Simulation summary

formula; symmetry; experiment; theory; E_form [eV/atom]
SrPdBN; P4/nmm; -; DFT (r2SCAN); -0.99
Cs-Rb-Cd-Sn compound Cs₃RbCd₂Sn₂; Pm; -; DFT (r2SCAN); -0.29
WNiSi; Pnma; -; DFT (r2SCAN); -0.35
calcium palladium germanide CaPd₃Ge; P4mm; -; DFT (r2SCAN); -0.70
rubidium thallium neptunium selenide Rb₃TlNp₂Se₆; C2/m; -; r2SCAN+rVV10; -1.46
NiPt; P4/nmm; NiPt (P4/mmm): formation enthalpy -19 kJ/mol (298 K, calorimetry); DFT (r2SCAN); -0.06
NaRuP₂O₇; C2; -; DFT (r2SCAN); -2.03
BaBPO5; P3221; -; DFT (r2SCAN); -2.91
strontium gold fluoride SrAuF₆; P1̄; -; DFT (r2SCAN); -2.27
TiP₂S₆; Fdd2; -; DFT (r2SCAN); -0.70
francium lithium iodide Fr₂Li₃I₅; C2/m; -; r2SCAN+rVV10; -1.51
sodium chromium plutonium sulfide Na₂CrPuS₄; P2/m; -; DFT (r2SCAN); -1.52
copper(II) phosphate; P2₁/c; Cu3(PO4)2 (P-1): formation enthalpy -2231.4 kJ/mol (298 K); DFT (r2SCAN); -1.66
BaMn₂AsP; I4mm; -; DFT (r2SCAN); -1.02
thallium terbium yttrium telluride Tl₃TbY₂Te₆; C2/m; -; r2SCAN+rVV10; -1.24
Nb-V-W compound NbV₂W₂; R3̄m; -; DFT (r2SCAN); -0.02
Zr-Ni-Pt compound ZrNi₂Pt; P4/mmm; -; DFT (r2SCAN); -0.68
CaLaPd5Ge2; P4/mmm; -; DFT (r2SCAN); -0.78
Ag2MnSnCl6; R-3; -; r2SCAN+U+rVV10; -1.03
Zn₄TeSe₂S; I4̄2m; -; DFT (r2SCAN); -0.79
C16H13ClINO; P-1; -; r2SCAN+rVV10; -0.05
La-Rh-Zn compound La₂RhZn₆; P3̄m1; -; DFT (r2SCAN); -0.39
Am₂O₂Cl; P3̄m1; -; DFT (r2SCAN); -3.03
Na₂AgSbCl₈; P2/m; -; r2SCAN+rVV10; -1.23